tetragonal CaAl₂ZrO₆ [I4̄2m], at 5 GPa by GLLB-SC -> calculated minimum direct energy gap 5.431 eV
2H-CuGaO2 [P63/mmc], +1% biaxial strain in the (0001) plane by PBE -> lowest zone-center optical phonon frequency (negative if imaginary) 49.38 cm-1, mean clamped-ion dielectric constant 5.763, isotropically averaged refractive index n(λ → ∞) 2.401
orthorhombic ordered Zr₀.₅Ti₀.₅WSi₂ [Pmm2] by PET-OMat-S (machine-learned potential) -> B_0 156 GPa
Ti4CN3 [C2/m] by PET-OMat-S (machine-learned potential) (remark: without LO-TO splitting) -> highest Γ-point phonon frequency 671 cm-1
monoclinic PtPdNi₂ [C2/m], -2% uniaxial strain along [100] by SevenNet-l3i5 (machine-learned potential) -> E_strain 3.800 meV per atom, σ (uniaxial, tension positive) -4.519 GPa
CsCl-type IrZr by r²SCAN+rVV10 -> N(E) within ~0.2 eV of E_F 0.876 states/eV per atom, ⟨v_F⟩ 6.138 10⁵ m/s
monoclinic AsGa₂BN₄ [Pm] by PBE -> lowest zone-center optical phonon frequency (negative if imaginary) 105.3 cm-1
monoclinic KSbSe₂ [P2/c], +1.5% uniaxial strain along [001] by PBE -> electron effective mass m* 0.39 m₀
rhodium metal (Rh) by optB88-vdW -> N(E) within ~0.2 eV of E_F 1.393 states/eV per atom, ⟨v_F⟩ 5.815 10⁵ m/s, VRH shear modulus G 145.8 GPa, Young's modulus (Voigt–Reuss–Hill average) 366.7 GPa, stiffness matrix element C11 398.4 GPa, stiffness matrix element C12 178.0 GPa [measured: shear modulus 150 GPa (fcc, 293 K), Young's modulus 370 GPa, C11 413 GPa (single crystal), C12 194 GPa (fcc, 300 K)]
rock-salt TiN [Fm-3m], -2.4% uniaxial strain along [111] by TPSS -> atomic volume 9.5 Å3/atom [measured: unstrained TiN (Fm-3m): volume 9.51 Å³/atom (diffraction)]
trigonal ordered Hf₁.₅Ti₀.₅AlC [P3̄m1], P-3m1 order with 17% unlike pairs by r2SCAN -> mass density 8.649 g cm⁻³, average nearest-neighbor distance 2.398 Å, cell parameter a 3.215 Å, unit-cell edge length c 28.36 Å
CoCl2, sheet, +3.6% biaxial strain in its plane by PBE (remark: without LO-TO splitting) -> highest Γ-point phonon frequency 226 cm-1
orthorhombic Ti₃CoPd₂Ge₃ [Amm2], -1% uniaxial strain along [001] by PET-MAD-S 1.6 (machine-learned potential) -> E_strain 0.777 meV per atom, σ (uniaxial, tension positive) -1.731 GPa
cubic boron arsenide (BAs) [F4̄3m], on the lattice of BP by WC -> electron effective mass m* 0.28 m₀
trigonal Mg₂ZnO₃ [P3̄m1], -1% biaxial strain in the (0001) plane by rigid-ion Morse (force field) -> atomic volume 11.0 Å3/atom
YCo6Ge6 [P6/mmm] by r2SCAN -> atomic volume 13.2 Å3/atom
tetragonal Sr₂Mn₂ZnBi₃ [I4mm] by SevenNet-0 (machine-learned potential) (remark: without LO-TO splitting) -> highest Γ-point phonon frequency 191 cm-1
1T-titanium diselenide, -2.4% biaxial strain in the (0001) plane by LDA+SOC -> N(E) within ~0.2 eV of E_F 0.346 states/eV per atom, ⟨v_F⟩ 4.637 10⁵ m/s
In2Ga2AlP5 [R3m] by PBE+D3 (remark: doubtful: it includes the strain energy of another functional's geometry) -> heat of formation -0.37 eV atom⁻¹
trigonal Al₄TaC₄ [P3̄m1] by SevenNet-0 (machine-learned potential) -> atomic volume 11.6 Å3/atom
tetragonal SnCO₄ [I4̄], +1.2% biaxial strain in the (001) plane by PBE (remark: without LO-TO splitting) -> highest Γ-point phonon frequency 942 cm-1
monoclinic ordered Ge₀.₅Si₀.₅O₂ [C2], +1.6% biaxial strain in the (001) plane, other dimensions held by LDA (remark: doubtful) -> hole conductivity effective mass (directional harmonic mean) 3.247 m₀
Ga2AlAs2Sb [I-4m2] by PBE -> cell parameter a 4.185 Å, unit-cell edge length c 17.63 Å, mass density 4.712 g cm⁻³, average nearest-neighbor distance 2.536 Å, d_min(Al–first shell) 2.507 Å, first-shell Al bond distance (max.) 2.507 Å
rhombohedral ordered Sn₀.₅Ge₀.₂₅Si₀.₂₅ [R3m] by r2SCAN -> calculated minimum direct energy gap 0.249 eV
tetragonal LiZnH₂ [P4/mmm] by MACE-MPA-0 (machine-learned potential) -> heat of formation -0.02 eV atom⁻¹
monoclinic PbCd₂S₃ [Cc], Cc order by MACE-MPA-0 (machine-learned potential) -> VRH shear modulus G 5.55 GPa, Young's modulus (Voigt–Reuss–Hill average) 15.78 GPa, Γ-point frequency of the computational cell's topmost phonon branch 251.2 cm-1, relative energy E_rel (reference: Imm2 ordering) -1.223 meV per atom, polycrystalline Poisson's ratio ν (Hill average) 0.422, longitudinal sound speed in the polycrystalline material 2.849 km s⁻¹
monoclinic AgCu₄Al₅ [C2/m] by PET-OMat-S (machine-learned potential) -> atomic volume 14.8 Å3/atom
Ni2WSb [Fm-3m] by AM05 (remark: doubtful) -> atomic volume 13.8 Å3/atom
cubic TiW [Pm3̄m] by PBEsol -> heat of formation 0.09 eV atom⁻¹
aluminum antimonide (AlSb) by PBEsol (remark: without LO-TO splitting) -> highest Γ-point phonon frequency 312 cm-1 [measured: highest zone-centre phonon 319 cm⁻¹ (infrared reststrahlen reflectivity)]
orthorhombic ZrTaTi₆Si₈ [Pmm2] by MACE-MPA-0 (machine-learned potential) -> heat of formation -0.50 eV atom⁻¹
trigonal InB₂PAs₂ [P3m1] by MACE-MPA-0 (machine-learned potential) -> B_0 81 GPa